Calculated properties

formula & symmetry & system & functional & remark & result & experimental value \\
\hline
K4Cu2AsSb & Amm2 & - & PET-OMat-S (machine-learned potential) & - & bulk modulus B 20 GPa & - \\
Hf4Ta4TeSe3 & I4mm & - & MACE-MPA-0 (machine-learned potential) & doubtful: it includes the strain energy of another functional's geometry & ΔE$_{f}$ -0.68 eV/atom & - \\
post-perovskite MgGeO3 & Cmcm & P substituting for Mg, 1 in 6 & B1WC & - & theoretical highest occupied to lowest unoccupied eigenvalue gap 1.149 eV; net spin magnetisation per cell 0.999 Bohr magnetons; maximum site-projected spin moment 0.345 Bohr magnetons & - \\
AlCuSe$_{2}$(11-20) & R3m, rhombohedral & 5.9 Å thick layer & HSEsol & - & theoretical energy band gap 0.89 eV & bulk AlCuSe2 (chalcopyrite, I-42d): band gap = 2.71 eV \\
Cs$_{2}$F$_{4}$O$_{2}$W(010) & C2/m, monoclinic & 6.1 Å thick layer & DFT-PBEsol & - & conduction band minimum below the vacuum level 2.71 eV & - \\
Mo$_{3}$Ti(010) & P2$_{1}$/m, monoclinic & 6.6 Å thick layer & DFT-r2SCAN & - & workfunction 4.64 eV & - \\
ReTe$_{2}$ & P-1, triclinic & 2D slab, layer count 2 & r²SCAN+D3(BJ) & - & CBM effective mass 0.82 m₀ & - \\
Al$_{3}$CoTa$_{2}$(10-10) & P6$_{3}$/mmc, hexagonal & 8.8 Å thick layer & DFT-r2SCAN & - & surface formation energy 2.20 J m-2 & - \\
Mg$_{2}$Rh & I4/mmm, tetragonal & - & DFT-r2SCAN & - & volume per atom 16.8 Å^3/atom & - \\
cubic CZr & - & Cd-on-Zr substitution (CdZr), with 25% cadmium & MGGAC & - & DOS near E$_{F}$ (about ±0.4 eV) 0.297 states/eV per atom & - \\
S$_{2}$Se$_{6}$TaW$_{3}$ & P3m1, trigonal & neutral Se vacancy defect (VSe) (site 2 of 6), 36-site supercell & GFN1-xTB (tight binding) & doubtful: the average over energy may be far from the value at the Fermi level itself, and can even change the other way & DOS near E$_{F}$ (about ±0.4 eV) 0.350 states/eV per atom & - \\
Hg$_{3}$MgSeTe$_{3}$ & Pmm2, orthorhombic & - & DFT-HSE06 & - & CBM effective mass 0.06 m₀ & - \\
Sr2WO5 & C2 & - & DFT-r2SCAN & - & ΔE$_{f}$ -2.90 eV/atom & - \\
Hf$_{3}$Se$_{5}$Te$_{3}$Zr & P1, triclinic & Nb-on-Hf substitution (NbHf) (next to 4 Se and 2 Te), 1 out of 6 & rVV10 & doubtful: the moment doesn't fit the electron count, so bands are partly filled on this k-mesh & net spin magnetisation per cell 0.547 Bohr magnetons; maximum site-projected spin moment 0.364 Bohr magnetons & - \\
H$_{2}$Na$_{6}$SeTe & Fm-3m, cubic & - & DFT-HSE06 & - & bulk modulus B 30 GPa & - \\
Pt$_{2}$S$_{10}$Sn$_{3}$ & C2/m, monoclinic & Cl-on-S substitution (ClS) (site 1 of 5), 1 out of 30 & vdW-DF-cx & doubtful: it includes the strain energy of another functional's geometry & substitutional energy -0.23 eV & - \\
Al$_{8}$CuPtRh$_{2}$ & C222, orthorhombic & Pd-on-Cu substitution (PdCu), 1 out of 4 & PET-OMat-S (machine-learned potential) & - & substitutional energy -1.16 eV & - \\
fergusonite NbO$_{4}$Y & - & As-on-Nb substitution (AsNb), 1 out of 4 & DSH & - & theoretical largest eigenvalue gap in the neighborhood of the Fermi level 6.839 eV; theoretical highest occupied to lowest unoccupied eigenvalue gap 6.839 eV & undoped NbO4Y (C2/c): band gap = 4.4 eV (transmittance) \\
Y2Zn2In & P4/mbm & Sc substituting for Y, 1 in 12 & DFT-PBEsol & - & DOS near E$_{F}$ (about ±0.4 eV) 0.755 states/eV per atom & - \\
Al$_{3}$VZr$_{2}$ & R-3m, rhombohedral & - & rMS-RPBEl & - & DOS near E$_{F}$ (about ±0.4 eV) 0.854 states/eV per atom & - \\
tetrataenite (FeNi) & - & Sb-on-Fe substitution (SbFe), 1 out of 16 & r²SCAN+rVV10 & - & DOS near E$_{F}$ (about ±0.4 eV) 0.602 states/eV per atom; DOS spin polarization near E$_{F}$ -51.82 %; net spin magnetisation per cell 53.58 Bohr magnetons; maximum site-projected spin moment 3.042 Bohr magnetons & - \\
TiRu5Al4 & P4/mmm & - & OFR2 & doubtful: it includes the strain energy of another functional's geometry & ΔE$_{f}$ -0.68 eV/atom & - \\
Cu$_{2}$Ni$_{3}$Sn$_{2}$ & Cm, monoclinic & - & HISS & - & theoretical energy band gap 0.00 eV & - \\
Hf$_{3}$S$_{2}$SeTe$_{3}$ & R3, rhombohedral & 2D slab, layer count 4 & mBEEF & - & conduction band minimum below the vacuum level 4.92 eV & - \\
Fe$_{3}$InPb$_{2}$ & Cmmm, orthorhombic & - & DFT-r2SCAN & - & volume per atom 20.0 Å^3/atom & - \\
Sc4S5Se & C2/m & (010) surface, 5.5 Å film & DFT-r2SCAN & - & conduction band minimum below the vacuum level 4.49 eV & - \\
AlGa$_{2}$Sr(001) & Pnma, orthorhombic & 17.2 Å thick layer & DFT-HSE06 & - & DOS near E$_{F}$ (about ±0.2 eV) 0.249 states/eV per atom & - \\
InGaSe2Te2 & P1 & - & DFT-r2SCAN & - & theoretical energy band gap 0.97 eV & - \\
HfInPd$_{6}$ & P4/mmm, tetragonal & neutral In antisite on the Pd site (InPd) (next to 4 In and 8 Pd), 32-site supercell & DFT-r2SCAN & - & average outward displacement of the defect's nearest neighbors 0.034 angstrom; greatest distance moved by any host atom 0.141 angstrom & - \\
AlF$_{6}$Na$_{3}$ & P2$_{1}$/c, monoclinic & Pb-on-Al substitution (PbAl), 1 out of 4 & DFT-PBEsol & - & net spin magnetisation per cell 1 Bohr magnetons; maximum site-projected spin moment 0.216 Bohr magnetons & - \\
Li2CdGe & Fm-3m & (110) surface, 9.0 Å film & PET-MAD-S 1.6 (machine-learned potential) & - & surface formation energy 0.52 J m-2 & - \\
MgRh$_{4}$Sr & F-43m, cubic & neutral Rh vacancy defect (VRh), 24-site supercell & DFT-PBEsol & - & DOS near E$_{F}$ (about ±0.4 eV) 1.048 states/eV per atom & - \\